Task: estimate the the RPA on a second structure type (on r2SCAN's orbitals) result for AgI [Fm-3m] (type: zinc blende).
Answer: relative energy of the zincblende structure in the random-phase approximation -21 meV/atom and unsigned energy difference vs. the zinc blende polymorph (RPA) 21 meV/atom

Q: What does r2SCAN+rVV10 give for SnMo2O5 [P21/c]?
A: The volume per atom is 12.9 A^3/atom.

Task: estimate the r2SCAN meta-GGA result for Mn5Pd3 [Cmmm].
Answer: bulk modulus 123 GPa

Task: estimate the r2SCAN meta-GGA result for CaBe(CO3)2 [C222_1].
Answer: E_form -2.22 eV/atom

Q: What does r2SCAN+rVV10 give for In2AlAsP2 [Cc]?
A: The E_form is -0.46 eV/atom.

Task: estimate the r2SCAN meta-GGA result for a (1 0 1)-oriented YCoRu surface [Imma].
Answer: electron work function 2.98 eV

Q: What does HSE06 hybrid DFT give for NiPtF6 [Fm-3m]?
A: The calculated bandgap is 3.73 eV.

Task: estimate the r2SCAN meta-GGA result for a (1 0 0)-oriented NbV2Ga surface [P4_2/mmc].
Answer: γ_surf 2.21 J m-2

Task: estimate the r2SCAN meta-GGA result for Sr5GeAs2 [I4/mmm].
Answer: volume per atom 39.8 A^3/atom

Task: estimate the r2SCAN+U+rVV10 result for Cr2SnO5 [Cmcm].
Answer: calculated density 5.34 g/cm3 and ΔE vs. competing phases 122 meV/atom

Q: What does r2SCAN+rVV10 give for LiGdHfO4 [Pnnm] (remark: the magnetic order is undecided)?
A: The net spin moment is 0.00 μ_B/atom.

Task: estimate the r2SCAN+rVV10 result for BiCu4O4 [P1].
Answer: calculated density 7.27 g/cm3, ΔE vs. competing phases 71 meV/atom and E_coh per atom 4.14 eV/atom

Q: What does r2SCAN meta-GGA give for bismuth trioxide [P-3m1]?
A: The bulk modulus is 128 GPa.
In experiments on Bi2O3 (alpha, monoclinic, P21/c), the bulk modulus is 85.4 GPa (powder, 300 K, high-pressure synchrotron XRD).

Task: estimate the r2SCAN+rVV10 result for calcium diiodide [P4_2/mnm].
Answer: calculated density 3.90 g/cm3, ΔE vs. competing phases 44 meV/atom and E_coh per atom 3.51 eV/atom
Measurements on CaI2 (P-3m1) find a cohesive energy of 224.7 kcal/mol, or 3.248 eV per atom. Measurements on CaI2 (hexagonal, P-3m1) find a density of 3.96 g/cm³.

Q: What does HSE06 hybrid DFT give for Ge2B2O7 [C2/m]?
A: The calculated Eg (direct) is 4.93 eV.

Q: What does r2SCAN meta-GGA give for Bi2IrO6 [R-3]?
A: The bulk modulus is 71 GPa.

Q: What does r2SCAN meta-GGA give for MnBe4Al [F-43m]?
A: The volume per atom is 9.6 A^3/atom.

Q: What does r2SCAN meta-GGA give for Y4MgIrSi2 [I4/mcm]?
A: The volume per atom is 23.1 A^3/atom.

Q: What does r2SCAN meta-GGA give for HfFeP [P-62m]?
A: The calculated density is 10.49 g/cm3, the ΔE vs. competing phases is -17 meV/atom, the E_coh per atom is 5.78 eV/atom and the density of states at the Fermi energy is 0.28 per eV per atom.

Task: estimate the r2SCAN meta-GGA result for MnCo2CuInSi [P3m1].
Answer: calculated density 7.87 g/cm3, ΔE vs. competing phases 51 meV/atom, E_coh per atom 4.24 eV/atom and density of states at the Fermi energy 0.31 per eV per atom

Q: What does r2SCAN+U give for Gd2Ni2O5 [Pbam]?
A: The volume per atom is 11.7 A^3/atom.

Q: What does r2SCAN meta-GGA give for Zn2N [R-3m]?
A: The calculated bandgap is 0.00 eV.

Q: What does r2SCAN+rVV10 give for AgCd2InS4 [Pmn2_1]?
A: The calculated density is 4.84 g/cm3, the ΔE vs. competing phases is 4 meV/atom and the E_coh per atom is 3.27 eV/atom.

Q: What does r2SCAN+rVV10 give for Ta3Ir3Bi2 [P4/nmm]?
A: The E_form is -0.28 eV/atom.